Computed values

tetragonal PdSi3P4 in #121 by r²SCAN => refractive index n_⊥ for polarisation normal to c 3.994, n (E ∥ c) 4.184
AgBiW2O8 in I-4 by r²SCAN => refractive index n_⊥ for polarisation normal to c 2.263, n (E ∥ c) 2.186
ferroelectric LiTaO3 by r²SCAN => refractive index n_⊥ for polarisation normal to c 2.148, n (E ∥ c) 2.157; vs expt.: refractive index 2.176 (single crystal, in the basal plane, n0), refractive index 2.18 (at 550 nm, along c, 300 K)
hexagonal LiI in #186 by r2SCAN and r2SCAN+rVV10 => refractive index n_⊥ for polarisation normal to c 1.749, n (E ∥ c) 1.757; vs expt.: LiI (Fm-3m): refractive index 1.96 (at 470 nm, Eu-activated); LiI (NaCl type, Fm-3m): refractive index 1.955 (at 589 nm, 291 K)
tetragonal Cd2SeS in #122 by r²SCAN => refractive index n_⊥ for polarisation normal to c 2.446, n (E ∥ c) 2.451; vs expt.: Cd2SeS (alloy, P63mc): refractive index 2.35 (film, transmission)
tetragonal Cd2TeSe in #122 by r2SCAN and r2SCAN+rVV10 => refractive index n_⊥ for polarisation normal to c 2.657, n (E ∥ c) 2.665
tetragonal BaTiO3 by r²SCAN => refractive index n_⊥ for polarisation normal to c 2.386, n (E ∥ c) 2.233; vs expt.: refractive index 2.4 (single crystal, at 633 nm, in the basal plane), refractive index 2.365 (tetragonal, at 546 nm, along c, 298 K)
wurtzite-derived BeSiN2 by r²SCAN => n_a 2.059, refractive index for light polarized along the b axis 2.049, n (E ∥ c) 2.092
tetragonal Cu2InAlS4 in #82 by r²SCAN => refractive index n_⊥ for polarisation normal to c 2.634, n (E ∥ c) 2.621
Cu3NbSeS3 in R3m by r²SCAN => refractive index n_⊥ for polarisation normal to c 2.514, n (E ∥ c) 2.531
hexagonal La3(TeO6)(BO3) in #173 by r²SCAN => refractive index n_⊥ for polarisation normal to c 1.952, n (E ∥ c) 1.941
tetragonal AgMg2GaTe4 in #121 by r²SCAN => refractive index n_⊥ for polarisation normal to c 2.616, n (E ∥ c) 2.563